Cu5Au (P-62m, No. 189) (in the AuZn5 lattice) was studied in MS-B86bl, where its N(E) within ~0.2 eV of E_F equals 0.335 states/eV per atom.
Within SevenNet-0 (machine-learned potential), Rh3W (P63/mmc, No. 194) is found to have a volume of 14.5 Å³/atom. Experiment gives it a volume of 14.00 Å³/atom (diffraction).
Within r2SCAN+D3(BJ), AsCl2Br (P1, No. 1) (remark: without LO-TO splitting) is found to have a highest phonon wavenumber at q = 0 (without LO–TO splitting) of 361 1/cm.
Within GGA-PBEsol, Pt3Ta (Pm-3m, No. 221) is found to have a N(E) within ~0.2 eV of E_F of 1.257 states/eV per atom, a mean Fermi speed of 2.572 10⁵ m/s, an isotropic shear modulus μ (Hill approximation) of 81.49 GPa, a Hill-averaged Young's modulus of 223.5 GPa, an elastic stiffness constant C11 of 402.2 GPa and an elastic stiffness constant C12 of 233.9 GPa.
Within HSE06 hybrid DFT, CdZnTe2 (P3m1) is found to have a calculated direct gap E_g,dir of 1.635 eV.
Within GGA-PBEsol, GaNiLa (P-6m2, No. 187) is found to have a lowest ω_opt(Γ) (< 0 if imaginary) of 112.4 1/cm.
Al3Cu4Ti (I4/mmm, No. 139) was studied in GGA-PBEsol, where its volume equals 13.1 Å³/atom.
Within GGA-PBEsol, Al4Cu2NiCoPt2 (Cm, No. 8) is found to have a volume of 14.2 Å³/atom.
NbSrNO2 (P4mm, No. 99) was studied in r2SCAN meta-GGA, where its volume equals 14.0 Å³/atom.
TlKS3 (Cmc21, No. 36) was studied in GGA-PBEsol, where its lattice constant a equals 7.053 angstrom, its b lattice parameter equals 10.10 angstrom, its cell length c equals 7.139 angstrom, its ρ equals 4.438 g/cm3 and its average nearest-neighbour interatomic distance equals 2.495 angstrom.
Ba2CN2Cl2 (C2/m, No. 12) was studied in GGA-PBEsol, where its static ε_r equals 7.8.
Within GGA-PBEsol, ScPt2Ag (I4/mmm) is found to have a volume of 16.1 Å³/atom.